{"formula": "Mg2PbSe3", "sg": "P-3m1", "xc": "LDA (VWN)", "calculated electronic band gap [eV]": 0.93}
{"formula": "Cu2Pt", "sg": "C2/m", "xc": "MACE-MPA-0 (machine-learned potential)", "formation energy from the elements [eV atom⁻¹]": -0.14}
{"formula": "ZrCuSi2", "sg": "P4/nmm", "xc": "PET-MAD-S 1.6 (machine-learned potential)", "formation energy from the elements [eV atom⁻¹]": -0.55}
{"formula": "Ti2CN", "sg": "P4/mmm", "xc": "PBEsol", "mean atomic volume [A^3/atom]": 9.6}
{"formula": "MnTiSr2O6", "sg": "P4/mmm", "xc": "PET-OMat-S (machine-learned potential)", "remark": "not the ground state", "G_Hill [GPa]": 102.5, "polycrystalline Young's modulus (Hill) [GPa]": 249.2, "stiffness matrix element C11 [GPa]": 269.4, "stiffness matrix element C12 [GPa]": 79.45, "stiffness matrix element C13 [GPa]": 81.03, "stiffness matrix element C33 [GPa]": 297.6}
{"formula": "TaZrHfN3", "sg": "P3m1", "xc": "AM05", "mean density of states in a window of roughly ±0.2 eV centred on EF [states/eV per atom]": 0.345}
{"formula": "ordered In0.5Ga0.5Te", "sg": "I222", "case": "under uniaxial strain of +2.25% in the [100] direction, other dimensions fixed", "xc": "PBE", "energy relative to the unstrained structure [meV per atom]": 2.333, "stress along the uniaxial loading direction (positive for tension) [GPa]": 1.196}
{"formula": "LiOH", "sg": "P21/m", "measured": "LiOH (P4/nmm): refractive index 1.464", "xc": "LDA", "one-third of the trace of the high-frequency dielectric tensor": 2.724, "orientationally averaged refractive index in the long-wavelength limit": 1.651}
{"formula": "Co3NiSi8", "sg": "C2/m", "case": "+0.8% biaxial strain in the (100) plane", "xc": "PBE", "longest center-to-vertex distance in the Co coordination polyhedron [Å]": 2.338, "relative change in the (100) interplanar spacing [%]": -0.584}
{"formula": "Si2C3", "sg": "R3m", "case": "at 3 gigapascals", "xc": "PBEsol", "relative volume change [%]": -1.650}
{"formula": "cubic perovskite potassium nickel trifluoride", "sg": "Pm-3m", "case": "+1.5% equibiaxial strain in (001), other strain components zero", "measured": "unstrained KNiF3 (Pm-3m): highest zone-centre phonon 448 cm⁻¹ (at room temperature, by infrared reflectivity)", "xc": "r2SCAN", "remark": "not the ground state; without LO-TO splitting", "highest-frequency Γ mode without LO–TO splitting [cm-1]": 437}
{"formula": "Sn3Si5", "sg": "C2/c", "case": "-2.4% uniaxial strain along [100]", "xc": "LDA", "mh* (harmonic average over directions) [m₀]": 0.166, "energy relative to the unstrained structure [meV per atom]": 5.516, "stress along the uniaxial loading direction (positive for tension) [GPa]": -3.107}
{"formula": "hexagonal-diamond Ge", "sg": "P63/mmc", "measured": "Ge (Fd-3m): volume 22.64 Å³/atom (298 K, diffraction)", "xc": "LDA", "mean atomic volume [A^3/atom]": 22.8}
{"formula": "ordered InP0.5As0.5", "sg": "P-4m2", "xc": "r2SCAN", "mean atomic volume [A^3/atom]": 27.1}
{"formula": "VSi2", "sg": "I4/mmm", "measured": "VSi2 (P6222): formation enthalpy -30 kcal/mol, or -0.434 eV/atom (298 K)", "xc": "optB86b-vdW", "remark": "doubtful: it includes the strain energy of another functional's geometry", "formation energy from the elements [eV atom⁻¹]": -0.40}
{"formula": "WReS4", "sg": "P-6m2", "case": "at 2 GPa", "xc": "rev-vdW-DF2", "mean atomic volume [A^3/atom]": 17.1}